DFT results

- ZrTiO4 [I-4m2], +0.5% strain applied along the [110] axis: DFT (r2SCAN) calculated VBM–CBM gap 2.65 eV; vs experimental value: unstrained ZrTiO4 (alloy, Pbcn): band gap = 3.65 eV (diffuse reflectance at room temperature)
- In3GaPAs3 [Pmm2]: DFT-PBEsol enthalpy of formation -0.22 eV atom⁻¹
- GaSb [I-4m2]: DFT (LDA) enthalpy of formation 0.00 eV atom⁻¹; vs experimental value: GaSb (F-43m): formation enthalpy = -41.8 kJ/mol (298 K)
- ZrTi2VC4 [Pmmm]: PBE+SOC near-Fermi-level density of states (DOS, window half-width ≈ 0.2 eV) 0.322 states/eV per atom
- LuScO3 [R3m]: PET-OMat-S (machine-learned potential) frequency of the lowest Γ-point optical mode (negative values denote imaginary frequencies) 116.2 cm^-1
- CoCu2Ga [P4mm]: DFT-PBEsol enthalpy of formation -0.04 eV atom⁻¹
- TiSiC2 [P63mc]: PW91 (remark: doubtful: it includes the strain energy of another functional's geometry) enthalpy of formation -0.16 eV atom⁻¹
- Mn3Co3Sn2 [Amm2], -2% equibiaxial strain in (001): DFT (r2SCAN) (remark: doubtful) E_strained − E_unstrained 7.298 meV per atom, mean biaxial stress (tension positive) -4.050 GPa
- Zn4SeTe3 [R3m]: DFT-PBE calculated VBM–CBM gap 0.60 eV
- Se [P3121], +4.5% biaxial strain in the (0001) plane: PBE+D3(BJ) out-of-plane strain normal to (0001) -2.187 %
- ScGaAlN3 [I4mm], on the lattice of ScInAlN3: DFT-PBE calculated VBM–CBM gap 0.95 eV
- InGaAs2 [Aem2]: DFT-PBEsol enthalpy of formation -0.24 eV atom⁻¹